Computed values

Crystal, Space group, Case, Functional, Remark, Result, lab value
TlGaAs2, P4/mmm, -, PBEsol, without LO-TO splitting, highest optical phonon frequency at Γ 140 cm^-1, -
CrI₃, -, "two-dimensional crystal, under an in-plane biaxial strain of +0.75%", PBE, -, magnetic moment per atom 0.75 Bohr magnetons per atom, -
TaSi2C2Sn, Imm2, -, MACE-MPA-0 (machine-learned potential), -, E_f 0.26 eV atom⁻¹, -
orthorhombic Cs₂Cu₂Br₃Cl₃, Fmm2, in the Cs₂Au₂Br₃Cl₃ lattice, PBEsol, -, hole effective mass (harmonic mean over directions) 0.601 m₀, -
tetragonal Ca₂ZnO₂Cl₂, I4/mmm, at p = 15 GPa, r2SCAN, -, V/N 14.2 A^3/atom, -
cubic ZrSi, Fm-3m, in the ZrAs lattice, PBE, -, average nearest-neighbor distance ⟨d_NN⟩ 2.732 Å; ⟨d⟩ from the Si site to its 6 NNs 2.732 Å, -
MoW₂Te₆, -, two-dimensional crystal, HSE06@PBE, -, ionisation energy 4.84 eV, -
InGa2As3, P3m1, +1.6% biaxial strain in the (10-10) plane, r2SCAN, -, strain energy per atom 5.241 meV per atom; mean biaxial stress (tension positive) 2.055 GPa, -
tetragonal Pb₂TiHfO₆, P4/mmm, -, MACE-MPA-0 (machine-learned potential), -, wavenumber of the lowest-lying optical phonon at the Brillouin zone centre (negative if imaginary) -200.5 cm^-1, -
TiCoBi, F-43m, -, PBEsol, -, ρ 9.963 g/cm³; average nearest-neighbor distance ⟨d_NN⟩ 2.576 Å; unit-cell edge length a 5.949 Å; ⟨d⟩ from the Ti site to its 4 NNs 2.576 Å, -
monoclinic ordered Si₀.₅Ge₀.₅, Cm, -, PBE, doubtful, m_e* 0.27 m₀, -
h-BN, -, biaxially strained by -1.5% in the (0001) plane, HSE06@PBE, -, calculated direct band gap 4.968 eV, "BN (hexagonal (h-BN), P63/mmc): smallest direct gap = 6.45 eV (film, doped, 300 K, photocurrent excitation spectroscopy)"
Mg5ZnO6, Cmmm, at 5 GPa, HSE06@PBE, -, calculated direct band gap 5.896 eV, -
Hf4WSi5, R-3m, at 3 GPa, PBEsol, -, V/N 17.5 A^3/atom, -
SrGd2Tl2P4, Pnnm, -, PBE+U, -, unit-cell edge length a 5.635 Å; unit-cell parameter b 21.25 Å; cell length c 4.178 Å, -
tetragonal InAlAsSb, P-4m2, -, TPSS, -, V/N 29.3 A^3/atom, -